Task: estimate the DFT-LDA result for 4H-gold in P6₃/mmc, no. 194 (remark: doubtful).
Answer: Fermi velocity averaged over the Fermi surface 15.89 10⁵ m/s

Task: estimate the RPBE+SOC result for Mg₂Bi in P6/mmm, no. 191.
Answer: Fermi velocity averaged over the Fermi surface 7.368 10⁵ m/s

Q: What does rev-vdW-DF2 give for Al₂Cd in I4/mmm, no. 139?
A: The Fermi velocity averaged over the Fermi surface is 13.70 10⁵ m/s.

Task: estimate the DFT (PBE) result for OsPt₂Ni in P4/mmm, no. 123 (remark: doubtful).
Answer: Fermi velocity averaged over the Fermi surface 3.376 10⁵ m/s

Q: What does r2SCAN meta-GGA give for TiFe in Pm-3m, no. 221 (+3.6% (001) biaxial strain, out-of-plane dimension fixed)?
A: The Fermi velocity averaged over the Fermi surface is 5.341 10⁵ m/s, the energy difference ΔE with respect to the unstrained lattice is 49.49 meV/atom and the mean in-plane stress σ_∥ (positive = tensile) is 15.96 GPa.

Task: estimate the WC result for alpha-Ti in P63/mmc (+0.5% uniaxial strain along [1-100]) (remark: doubtful).
Answer: Fermi velocity averaged over the Fermi surface 2.501 10⁵ m/s

Task: estimate the revPBE result for L12 Ni₃Au (remark: doubtful).
Answer: Fermi velocity averaged over the Fermi surface 1.861 10⁵ m/s

Q: What does DFT (PBEsol) give for L1₁-ordered CuPt?
A: The Fermi velocity averaged over the Fermi surface is 7.495 10⁵ m/s.

Q: What does PW91 give for CsCl-type LiAg in Pm-3m, no. 221 (remark: doubtful)?
A: The Fermi velocity averaged over the Fermi surface is 9.116 10⁵ m/s.

Q: What does AM05 give for MnTe in P63/mmc (-1% biaxial strain in the (0001) plane)?
A: The Fermi velocity averaged over the Fermi surface is 3.229 10⁵ m/s, the highest spin moment of any atom is 3.676 μB, the energy difference ΔE with respect to the unstrained lattice is 1.157 meV/atom and the mean in-plane stress σ_∥ (positive = tensile) is -0.743 GPa.
Experiment gives MnTe (P63/mmc) an ordered moment of 4.62 μB (for Mn, at 2 K, by neutron diffraction, on a single crystal).

Q: What does r2SCAN meta-GGA give for 4H-elemental silver (initialized in the P63/mmc phase) (remark: doubtful)?
A: The Fermi velocity averaged over the Fermi surface is 14.40 10⁵ m/s.

Task: estimate the DFT (PBE) result for CoAg in Pm-3m (remark: doubtful).
Answer: Fermi velocity averaged over the Fermi surface 2.811 10⁵ m/s

Task: estimate the DFT (PBE) result for V3Ge in Pm-3m (on the lattice of Nb3Ge) (remark: doubtful).
Answer: Fermi velocity averaged over the Fermi surface 1.611 10⁵ m/s

Q: What does vdW-DF-C09 give for zirconium mononitride in P6₃/mmc, no. 194 (remark: doubtful)?
A: The Fermi velocity averaged over the Fermi surface is 4.754 10⁵ m/s.

Q: What does r2SCAN meta-GGA give for HfMoN₂ in P-3m1, no. 164 (remark: doubtful)?
A: The Fermi velocity averaged over the Fermi surface is 3.572 10⁵ m/s.

Task: estimate the RPBE result for CdSe in Fm-3m.
Answer: Fermi velocity averaged over the Fermi surface 3.873 10⁵ m/s

Q: What does DFT (PBEsol) give for RuCo in Pm-3m?
A: The Fermi velocity averaged over the Fermi surface is 3.170 10⁵ m/s, the spin polarization ratio near the Fermi energy is -52.12 %, the highest spin moment of any atom is 1.300 μB and the energy relative to the CuPt-type phase is 158.8 meV/atom.

Task: estimate the DFT (PBEsol) result for Sn₂GeC in P-4m2, no. 115 ((001)-plane biaxial strain: -1%).
Answer: Fermi velocity averaged over the Fermi surface 3.979 10⁵ m/s, energy difference ΔE with respect to the unstrained lattice 1.807 meV/atom and mean in-plane stress σ_∥ (positive = tensile) -1.233 GPa

Q: What does DFT (PBEsol) give for AuAgAl in R3m (on the lattice of AuAgIn) (remark: doubtful)?
A: The Fermi velocity averaged over the Fermi surface is 9.315 10⁵ m/s.

Task: estimate the DFT (PBE) result for B2 AlIr.
Answer: Fermi velocity averaged over the Fermi surface 4.389 10⁵ m/s

Q: What does MS2 give for SnAsGe2 in Pmm2 (at 8 GPa)?
A: The Fermi velocity averaged over the Fermi surface is 9.890 10⁵ m/s.

Task: estimate the DFT (PBE) result for ordered Ta₀.₅Nb₀.₅P in Pmm2, no. 25 (remark: doubtful).
Answer: Fermi velocity averaged over the Fermi surface 3.407 10⁵ m/s

Q: What does WC+SOC give for L12 PdCu₃ ((001)-plane biaxial strain: +1%) (remark: doubtful)?
A: The Fermi velocity averaged over the Fermi surface is 6.855 10⁵ m/s.

Q: What does r2SCAN meta-GGA give for V₂MoRu in Fm-3m, no. 225 (pressurized to 3 GPa) (remark: doubtful)?
A: The Fermi velocity averaged over the Fermi surface is 3.095 10⁵ m/s.